| compound | symmetry | case | theory | remark | result | observed |
|---|---|---|---|---|---|---|
| B4 MgO | - | +1.6% uniaxial strain along [11-20], other dimensions held | HSE06@PBE | - | computed E_g (direct) 4.946 eV | unstrained MgO (Fm-3m): band gap = 7.8 eV |
| Cu2GeHfO4 | P-3m1 | - | MACE-MPA-0 (machine-learned potential) | - | cell volume per atom 13 A^3/atom | - |
| rhombohedral Li2NbO6Ta | R3 | - | PBE | - | computed E_g (direct) 4.172 eV | - |
| tetragonal CoGe2Si2W | P4/mmm | - | PBEsol | - | cell volume per atom 13 A^3/atom | - |
| trigonal GaIn3Se4 | P3m1 | -2% biaxial strain in the (10-10) plane | PBE+D3(BJ) | doubtful: the gap is so narrow that the bands may be inverted | hole effective mass (harmonic mean over directions) 0.076 m_e | - |
| rock salt SSn | - | - | PET-MAD-S 1.6 (machine-learned potential) | - | ΔE relative to Cmcm 58.57 meV/atom | - |
| tetragonal KNbO6SrZr | P4/nmm | - | MACE-MPA-0 (machine-learned potential) | - | transverse wave speed c_T in a polycrystalline solid 4.060 km s⁻¹; elastic Debye temperature θ_D 557.1 K | - |
| monoclinic N4Si2Sn | P21/m | - | r²SCAN | - | cell volume per atom 12 A^3/atom | - |
| cubic C | Fd-3m | - | PBE0@PBE | - | computed E_g (direct) 7.651 eV | smallest direct gap = 7.3 eV (diamond, 298 K) |
| trigonal AlAs3In3N | P3m1 | - | CHGNet 0.3.0 (machine-learned potential) | - | cell volume per atom 24 A^3/atom | - |
| epsilon-NTi2 | P42/mnm | - | PBE | - | density of states within about 0.2 eV of the Fermi energy 0.501 states/eV per atom | - |
| monoclinic S10Sn3Ti2 | C2/m | - | PBE+D3(BJ) | - | cell volume per atom 21 A^3/atom | - |
| triclinic CoF6NaSr | P1 | - | PBE+U | - | magnetization M 0.4 μ_B/atom | - |
| rhombohedral BiLi4Nb2O12Ta | R3 | -1.5% uniaxial strain along [0001] | PBEsol | - | a 5.198 Å; cell length c 27.38 Å; mass per unit volume 6.184 g/cm^3; avg. NN distance r_NN 1.950 Å; min. Li–1NN distance 1.956 Å; longest Li bond length in the first coordination shell 2.251 Å | - |
| orthorhombic BiLiO6Ti2 | Pmm2 | +1.2% uniaxial strain along [100] | PBE | doubtful | hole effective mass (harmonic mean over directions) 1.723 m_e | - |
| monoclinic HfN8PbSi4 | Pm | on the lattice of HfGeSi4N8 | PBEsol | - | avg. NN distance r_NN 1.770 Å; average nearest-neighbor distance at the 4-coordinate Pb site 2.109 Å | - |